{"compound": "theta-Al2O3", "method": "the RPA on formation and cohesion (on PBEsol's orbitals)", "RPA formation energy [eV per atom]": -3.31, "E_coh (RPA) [eV per atom]": 6.03, "experiment": "Al2O3 (phase not stated): cohesive energy 3081.9 kJ/mol (atomization enthalpy from thermochemical formation enthalpies); Al2O3 (α, R-3c): formation enthalpy -1675.7 kJ/mol"}
{"compound": "O6PSr2Y", "space_group": "Fm-3m, cubic", "method": "HSE", "calculated band gap Eg [eV]": 6.31}
{"compound": "Cs2MnBr4", "space_group": "Cmc21", "method": "r²SCAN+U+rVV10", "atomic volume [Å³ per atom]": 42.1, "experiment": "Cs2MnBr4 (Pnma): volume 38.27 Å³/atom (diffraction)"}
{"compound": "Fe11NaO16", "space_group": "Cm, monoclinic", "method": "r²SCAN+U", "theoretical density [g cm⁻³]": 4.83, "signed distance to the hull of all other phases (positive above) [meV per atom]": 31}